NaLaTi2O6 (Fm-3m) / MACE-MPA-0 (machine-learned potential) (remark: without LO-TO splitting) / ω_max(Γ): 855 cm⁻¹
Co3PtSi4 (R3, rhombohedral), -1% uniaxial strain along [0001] / PBE / mean transverse strain ε_trans: 0.328 %
bismuth monotelluride (Fm-3m, cubic), +1% biaxial strain in the (110) plane / PBE / lowest Γ-point phonon frequency excluding acoustic modes (imaginary reported as negative): 84.57 cm⁻¹
TbMnGe (Pnma, orthorhombic) / PBE / cell parameter a: 7.061 angstrom / cell length b: 4.170 angstrom / c-axis length: 7.956 angstrom
TaTi2C2Si (P3m1, trigonal) / PBEsol / cell parameter a: 3.075 angstrom / c-axis length: 17.66 angstrom / D_calc: 7.548 g/cm³ / ⟨dNN⟩: 2.213 angstrom
Zr2VC (P63/mmc, hexagonal) / SevenNet-0 (machine-learned potential) / polycrystalline shear modulus in the Voigt-Reuss-Hill approximation: 31.94 GPa / VRH-averaged elastic modulus E: 85.99 GPa / elastic stiffness c11: 163.9 GPa / elastic stiffness c12: 80.93 GPa / elastic stiffness c13: 57.46 GPa / elastic stiffness c33: 130.9 GPa
stannic oxide (Fd-3m, cubic) / PET-OMAD-S (machine-learned potential) / V/N: 28.7 A^3/atom [measured: SnO2 (P42/mnm): volume = 11.92 Å³/atom (diffraction)]
Pd2Ni2GeSi3 (Pm, monoclinic), -1.2% biaxial strain in the (010) plane / MACE-MPA-0 (machine-learned potential) / energy difference ΔE with respect to the unstrained lattice: 1.824 meV/atom / mean biaxial stress (tension positive): -1.719 GPa
WGeSi (Pm, monoclinic), +2% biaxial strain in the (001) plane / PET-OMAD-S (machine-learned potential) / energy difference ΔE with respect to the unstrained lattice: 15.56 meV/atom / mean biaxial stress (tension positive): 8.543 GPa
Fe6PtNi (P4/mmm), +0.75% uniaxial strain along [110] / PET-OMat-S (machine-learned potential) (remark: doubtful: it relaxed to a cell whose proportions differ from the given one's by over 8%) / V/N: 12.3 A^3/atom
L10 NiFe (P4/mmm, tetragonal), started as Cmmm / EAM (force field) / energy difference ΔE with respect to the P4mm phase: 0.25 meV/atom
SnSe2, sheet, +6% biaxial strain in its plane / r2SCAN / ionization energy: 6.72 eV
Ba2InVO6 (P4/mmm, tetragonal) / r2SCAN / formation energy: -2.65 eV atom⁻¹
HfSn2SiO8 (Cmmm, orthorhombic), -1.5% biaxial strain in the (001) plane / PBEsol / lowest Γ-point phonon frequency excluding acoustic modes (imaginary reported as negative): -26.59 cm⁻¹ / mean clamped-ion dielectric constant: 4.372 / direction-averaged n(0): 2.091
K4CdP2 (R-3m, rhombohedral) / LDA / computed minimum vertical band gap: 0.991 eV
WMoO6 (P4/nmm, tetragonal) / HSE06@PBE / computed minimum vertical band gap: 1.797 eV
NiBr2, sheet / HSE06 / computed Eg: 3.39 eV
Ba2ZrTiO6 (P4mm), -1% biaxial strain in the (001) plane / PBE / conduction-band effective mass: 0.65 m0
Cu2ZnPbO4 (P-3m1) / SevenNet-l3i5 (machine-learned potential) / elastic stiffness c11: 72.81 GPa / elastic stiffness c12: 67.63 GPa / elastic stiffness c13: 65.97 GPa / elastic stiffness c33: 237.2 GPa / elastic stiffness c44: 9.18 GPa
In2AsSb (P-4m2, tetragonal) / LDA / formation energy: -0.14 eV atom⁻¹
Sn2GePb5 (P3m1) / PBEsol / V/N: 37.1 A^3/atom
Pb2Sn2SeTe3 (Pmmm, orthorhombic) / r2SCAN / V/N: 32.3 A^3/atom
indium(II) telluride, atomically thin sheet / PBE+D4 / ionization energy: 5.37 eV
LiScS2 (R-3m, rhombohedral), -3% biaxial strain in the (0001) plane / PBEsol / lowest Γ-point phonon frequency excluding acoustic modes (imaginary reported as negative): 205.5 cm⁻¹ / mean clamped-ion dielectric constant: 7.515